First-principles data

## Mo5Ge3 (P63/mcm)
vdW-DF3-opt2 results
spin moment of molybdenum: 0.00 Bohr magnetons

## SrCd2Sb2 (P-3m1), on the r2SCAN+rVV10 structure
DD-RSH-CAM results
computed direct gap Eg^dir: 0.74 eV

## L12 Rh3Th
vdW-DF-cx results
formation energy from the elements: -0.7 eV/atom
measured: formation enthalpy = -241 kJ/mol (high-temperature direct synthesis calorimetry)

## rutile germanium dioxide
r²SCAN+rVV10 results
cohesive energy: 5.16 eV/atom
measured: cohesive energy = 340.9 kcal/mol (rutile)

## Li2SiO3 (lithium metasilicate) (Cmc2_1), structure relaxed at the r²SCAN level
QSGW with the vertex results
computed band gap: 9.7 eV

## Cu4KAsS4 (P2_1)
DFT (PBEsol) results
computed direct gap Eg^dir: 1.08 eV

## SnAg2BaS4 (I222)
revPBE+D3 results
computed band gap: 0.3 eV
measured: band gap = 1.77 eV (orthorhombic, single crystal)

## CuHg(SeO3)2 (P21/c)
HSEsol results
remark: in its own antiferromagnetic order
net magnetic moment μ: 0.0 Bohr magnetons per atom

## stannite copper cobalt tin sulfide
RPBE results
remark: in its own antiferromagnetic order
net magnetic moment μ: 0.0 Bohr magnetons per atom

## NbIr (P4/mmm)
revTPSS results
compression modulus: 284 GPa
measured: bulk modulus = 301 GPa (CuAu type)

## Ni2In-type GaPtMn
vdW-DF3-opt2 results
a-axis lattice constant: 4.320 Å
c-axis lattice parameter: 5.458 Å
measured: a = 4.331, c = 5.574 Å (300 K, neutron powder diffraction)

## cubic copper nitride
r²SCAN0 results
remark: without LO-TO splitting
maximum zone-center phonon frequency (no LO-TO splitting): 684 cm⁻¹
measured: Cu3N (cubic anti-ReO3, Pm-3m): highest zone-centre phonon = 629.1 cm⁻¹ (film, FTIR reflectivity and transmissivity)